CsInO2 (I-42d, tetragonal) by HSE06 hybrid DFT → calculated minimum direct band gap 3.37 eV, calculated energy gap including spin-orbit interaction 3.37 eV
Fe6Ni5Rh (Cmmm, orthorhombic) by r2SCAN meta-GGA → iron 3d density of states at the Fermi energy per eV per iron atom 0.74, nickel 3d density of states at the Fermi energy per eV per nickel atom 0.44, rhodium 4d density of states at the Fermi energy per eV per rhodium atom 0.46
SrSc2In3 (P4/mmm, tetragonal) by r2SCAN meta-GGA → stiffness matrix element C11 62.8 GPa, stiffness matrix element C12 47.6 GPa, stiffness matrix element C13 44.4 GPa, stiffness matrix element C33 76.5 GPa, stiffness matrix element C44 45.3 GPa, stiffness matrix element C66 48.1 GPa
Sr2CaSb2 (P-3m1, trigonal) by r2SCAN+rVV10 → elastic shear modulus 14.6 GPa, Young's modulus of elasticity 38.5 GPa, Poisson's ratio 0.31, ρ_calc 4.19 g/cc, bulk modulus −V(∂P/∂V) 34.0 GPa, universal anisotropy 1.7
Tl2PuSbSe4 (P2/m, monoclinic) by r2SCAN+rVV10 → VB1–VB2 splitting in the spin channel of the VBM 0.00 eV
Ir2GeSi (P21/c, monoclinic) by r2SCAN meta-GGA → iridium 5d density of states at the Fermi energy per eV per iridium atom 0.50, germanium 4s density of states at the Fermi energy per eV per germanium atom 0.039, germanium 4p density of states at the Fermi energy per eV per germanium atom 0.23, silicon 3p density of states at the Fermi energy per eV per silicon atom 0.18
Zr2Fe3Co (P63/mmc, hexagonal) by r2SCAN meta-GGA → Re ε_r at 633 nm wavelength -1.7, dielectric loss factor ε″ at 633 nm wavelength 28
Cu (R-3m) by r2SCAN meta-GGA (remark: metallic, and in good metals electrons carry most of the heat) → κ_e (Wiedemann–Franz, 300 K) 380 W m-1 K-1, bulk/shear modulus ratio 2.86, longitudinal sound velocity v_L 5.10 km s⁻¹, shear wave velocity 2.49 km s⁻¹, Debye velocity 2.80 km s⁻¹, Debye temp. 370 K, minimum lattice thermal conductivity 1.1 W m-1 K-1; vs experimental value: Cu (A1 (fcc), Fm-3m): transverse speed of sound = 2320 m/s; Cu (Fm-3m): longitudinal speed of sound = 4700 m/s (mean value), mean speed of sound = 2.612 km/s (Debye average of CRC Handbook measured speeds), Debye temperature = 343 K (low-temperature value)
Ba2Mn(PO4)2 (P21/c) by r2SCAN+U → elastic shear modulus 29.3 GPa, Young's modulus of elasticity 77.1 GPa, Poisson's ratio 0.32, ρ_calc 4.42 g/cc, bulk modulus −V(∂P/∂V) 68.2 GPa, universal anisotropy 0.53
Ag4Zn2In (P1, triclinic) by r2SCAN meta-GGA → calculated band-gap energy 0.0 eV
Ca2Ag (Pnma) by r2SCAN meta-GGA → EFG tensor eigenvalue V_zz for Ag 4.34 ×10²¹ V/m², EFG asymmetry parameter η at the Ag site 0.15
LiAg2NpCl8 (P2/m) by r2SCAN+rVV10 → Fermi-level density of states g(E_F) in the presence of SOC 0.29 per eV per atom